{"compound": "orthorhombic CaYGaSe4", "space_group": "Pnma", "system": "(111) slab", "method": "r²SCAN+rVV10", "surface energy [J m⁻²]": 0.66}
{"compound": "monoclinic GdAg2RhC16N12", "space_group": "Pm", "method": "hybrid DFT (HSE06)", "calculated smallest direct gap [eV]": 2.08}
{"compound": "hexagonal Ti3Mo2Si3C", "space_group": "P63/mcm", "system": "face: (0 0 1)", "method": "DFT (r2SCAN)", "A({0001})/A_total from the Wulff construction [%]": 4}
{"compound": "orthorhombic CrTiO5", "space_group": "Pnma", "method": "DFT (r2SCAN)", "formation energy per atom [eV/atom]": -2.36}
{"compound": "Li2Cu12Ni2Te15", "space_group": "Pm", "method": "DFT-PBEsol", "shear elastic modulus [GPa]": 14, "Young modulus [GPa]": 37}
{"compound": "cubic Y3NiAl3TiO12", "space_group": "Ia-3", "system": "(100) slab", "method": "DFT (r2SCAN)", "remark": "may be polar", "surface energy [J m⁻²]": 1.72}
{"compound": "dolomite-type MgSn(BO3)2", "method": "DFT (r2SCAN)", "self-trapping energy of the hole polaron [eV]": 0.70, "self-trapped hole level depth [eV]": 1.95}
{"compound": "triclinic (C16H17ONTe)(C16H17O2N)", "space_group": "P1", "method": "r²SCAN+D4", "calculated bandgap energy [eV]": 1.89}
{"compound": "byströmite (magnesium antimonate)", "measured": "optical gap 4.3 eV (powder, optical)", "method": "G0W0 with the Bethe-Salpeter equation (from r²SCAN)", "calculated Eg^opt (G0W0+BSE) [eV]": 3.70, "G0W0-BSE energy of the first direct exciton [eV]": 3.70, "calculated Eb of the optical-gap exciton [eV]": 0.29}
{"compound": "monoclinic CaMnSiO5", "space_group": "C2/c", "system": "neutral point defect V_O, O-rich", "method": "DFT (r2SCAN)", "ΔEf [eV]": 2.71}
{"compound": "orthorhombic YWN3", "space_group": "Pna21", "method": "hybrid DFT (HSE06)", "calculated smallest direct gap [eV]": 2.20}
{"compound": "Pt8Ga2AlGe5", "space_group": "Pm", "method": "OFR2", "net spin moment [μB per atom]": 0.00}
{"compound": "tetragonal Ba2Ta5O9", "space_group": "P4/mmm", "method": "DFT (r2SCAN)", "cell volume per atom [Å3/atom]": 13.3}
{"compound": "Y4GaThS4", "space_group": "I4/m", "system": "(310) surface", "method": "DFT (r2SCAN)", "remark": "on (310), N next to Th, H to Ga and Th", "r2SCAN E_act for NH3_ads dissociation [eV]": 0.89, "ETS for NH3 dissociation in r2SCAN [eV]": -0.08}
{"compound": "triclinic PbBi30TcSe40S8", "space_group": "P1", "method": "r²SCAN+rVV10", "remark": "the magnetic order is undecided", "largest atomic magnetic moment [μ_B]": 1.96, "μ_0M_s [T]": 0.01, "FM stabilisation energy against the most favourable competing order [meV per magnetic atom]": 0.0}
{"compound": "triclinic PbMn8Si15O40", "space_group": "P-1", "method": "r²SCAN+U", "remark": "the magnetic order is undecided", "net spin moment [μB per atom]": 0.00}
{"compound": "monoclinic ordered Na0.5Li0.5CaMnV2P3O12", "space_group": "C2/m", "method": "r²SCAN+U", "net spin moment [μB per atom]": 0.00}
{"compound": "orthorhombic CaV2O6 (calcium metavanadate)", "space_group": "Pbcn", "method": "DFT (r2SCAN)", "calculated bandgap energy [eV]": 2.71}
{"compound": "orthorhombic Y2Si2O7 (yttrium disilicate)", "space_group": "Pcca", "measured": "Y2Si2O7 (keiviite, monoclinic, thortveitite group, C2/m): density 4.05 g/cm³", "method": "DFT-PBEsol", "density [g/cm3]": 4.28, "E_compound − E_competing phases [meV atom⁻¹]": 72}
{"compound": "tetragonal SrAl2S4 (strontium thioaluminate)", "space_group": "I422", "method": "r²SCAN+U ΔSCF, scaled to measurement", "estimated energy of the first Ce³⁺ 4f–5d absorption band [eV]": 3.28}
{"compound": "tetragonal Mn8Ga2Al7Sn", "space_group": "P4/nmm", "method": "DFT (r2SCAN)", "Wulff-shape surface energy Σγ_hkl A_hkl/ΣA_hkl [J m⁻²]": 0.62, "proportion of the equilibrium particle surface occupied by the dominant facet type [%]": 72, "flatness of the Wulff construction": 5.03, "elongation ratio of the Wulff shape": 1, "equilibrium crystal shape (ECS) sphericity Ψ": 0.62, "E_f of a 5 nm nanoparticle [eV/atom]": -0.142}
{"compound": "rhombohedral Ti2MnCo3", "space_group": "R-3m", "system": "(10-17) slab", "method": "DFT (r2SCAN)", "surface energy [J m⁻²]": 2.44}
{"compound": "trigonal Ti2TaC2As2", "space_group": "P-3m1", "system": "(0001) slab", "method": "DFT (r2SCAN)", "vacuum work function [eV]": 5.51}
{"compound": "W7Tc5Zn2Si22", "space_group": "Cmmm", "method": "DFT-PBEsol", "calculated bandgap energy [eV]": 0.00}